Computed values

Task: estimate the PBEsol result for a neutral Al vacancy (next to 6 Al and 4 Ni) in Rh2Ni3Al10 in P4/mmm (30-atom cell).
Answer: mean radial shift ⟨Δr⟩ of the defect's first neighbours (negative if inward) -0.025 Å and maximum host-atom displacement 0.280 Å

Q: What does B3LYP give for InN8Sc4Y3 in #47?
A: The calculated gap between the highest occupied and lowest unoccupied levels is 1.721 eV.

Q: What does PBE give for NiAg in Pm-3m (remark: doubtful)?
A: The density of states within about 0.2 eV of the Fermi energy is 1.212 states/eV per atom and the spin polarization near EF is -62.40 %.

Q: What does PBEsol give for Er substituting for In in InAl3O6 in R3 (1 in 4)?
A: The unit-cell parameter a is 4.980 Å, the unit cell dimension c is 13.29 Å, the average bond length at the dopant site (6 nearest neighbors) is 2.244 Å and the volumetric strain based on volume per atom is 0.370 %.

Task: estimate the PBE result for Al2LiNi (110) in #225 (4.2 Å thick film).
Answer: work function φ 3.8 eV

Task: estimate the RPBE result for As3GaIn5N3 in #157.
Answer: density of states within about 0.4 eV of the Fermi energy 0.202 states/eV per atom

Q: What does PBEsol give for CNTa2 in #156?
A: The formation energy per atom is -0.4 eV/atom.

Q: What does r2SCAN+D3(BJ) give for a two-dimensional structure of MoS2Se2W in #6 (1 ML)?
A: The average nearest-neighbor distance is 2.442 Å, the z_max − z_min of the atomic positions is 3.426 Å, the unit-cell parameter a is 3.237 Å and the lattice constant b is 5.596 Å.

Q: What does AM05 give for In substituting for Hf (site 1 of 2) in Hf2GeSiO8 in I-4 (1 in 4) (remark: doubtful: it includes the strain energy of another functional's geometry)?
A: The substitutional energy is 8.1 eV.

Task: estimate the PBEsol result for ilmenite-type O3SnZn (0001) (18.7 Å thick film).
Answer: VBM depth below vacuum 6.9 eV

Task: estimate the HSE06@PBE result for wurtzite CSi (10-10) (H-terminated 8.0 Å slab).
Answer: E_vac − E_CBM 1.6 eV

When Se2Si (Ibam) is measured, the volume is 28.28 Å³/atom (diffraction).
Task: estimate the PBEsol result for Se2Si in #122.
Answer: volume per atom 25 A^3/atom

Task: estimate the LDA result for CsBaI3 in Pnma (remark: doubtful: it includes the strain energy of another functional's geometry).
Answer: formation energy per atom -2.0 eV/atom

Task: estimate the PBE result for a neutral Si vacancy (next to 2 Ge and 2 Si) in GeSi2 in C2/m (36-atom cell, Ge-rich) (remark: doubtful).
Answer: E_f 2.8 eV

Experimentally, O2Si (quartz, P3121) has a mean surface energy of 0.78 J/m² (powder).
Task: estimate the vdW-DF result for the (0001) facet of quartz (O2Si) in #154 (5.5 Å thick film).
Answer: E_surf 2.4 J/m^2

Task: estimate the PBEsol result for a neutral Al vacancy (site 2 of 4) in Al7Cu in #12 (32-site supercell, μ_Cu at the Cu-rich limit).
Answer: E_f 0.7 eV